DFT results

formula & space group & system & theory & result & expt. \\
\hline
I3 K2 Rb1 & P$\bar{3}$m1 & - & GGA-PBEsol & theoretical direct gap E$_g$,dir 3.829 eV & - \\
Hf1 O4 Pb1 & P$\bar{4}$2$_1$m & - & r2SCAN0 & theoretical direct gap E$_g$,dir 3.463 eV & - \\
ordered Cd$_{0.5}$Hg$_{0.25}$Zn$_{0.25}$Te & P3m1 & - & HISS & theoretical direct gap E$_g$,dir 1.338 eV; direction-averaged hole mass m$_h$ (harmonic mean) 0.226 mₑ; Voigt–Reuss–Hill shear modulus 17.79 GPa; E$_{VRH}$ 47.12 GPa; elastic stiffness c11 68.38 GPa; elastic stiffness c12 34.46 GPa & - \\
Cl6 Cu2 Ti1 & R3 & - & r2SCAN+rVV10 & theoretical direct gap E$_g$,dir 1.053 eV & - \\
Ge1 O8 Zr3 & P$\bar{4}$3m & - & HSE & theoretical direct gap E$_g$,dir 5.763 eV & - \\
MgZnO2 & P3m1 & +2% biaxial strain in the (0001) plane & HSE & theoretical direct gap E$_g$,dir 3.363 eV & MgZnO2 (alloy, P63mc): band gap 4.5 eV (film) \\
ordered LiSr$_{0.5}$Ca$_{0.5}$Bi & P$\bar{3}$m1 & keeping the Li$_2$SrCaSb$_2$ lattice & HSE & theoretical direct gap E$_g$,dir 1.373 eV & - \\
4H-ZnS & P6$_3$mc & -0.8% uniaxial strain parallel to [0001] & HSE & theoretical direct gap E$_g$,dir 3.468 eV & unstrained ZnS (4H, P63mc): band gap 3.85 eV \\
Br1 N1 Th1 & P4/nmm & biaxial ε$_∥$ = -1%, (001) plane & M05 & theoretical direct gap E$_g$,dir 5.132 eV & - \\
Bi1 Li3 Nb2 O9 & P$\bar{3}$m1 & - & WC & theoretical direct gap E$_g$,dir 2.164 eV & - \\
Ag1 C2 N3 & Cmcm & - & GW (G0W0 from r2SCAN) & theoretical direct gap E$_g$,dir 4.849 eV & - \\
Mg2 O3 Zn1 & P$\bar{6}$m2 & biaxial ε$_∥$ = +2%, (0001) plane & GGA-PBEsol & theoretical direct gap E$_g$,dir 2.326 eV & - \\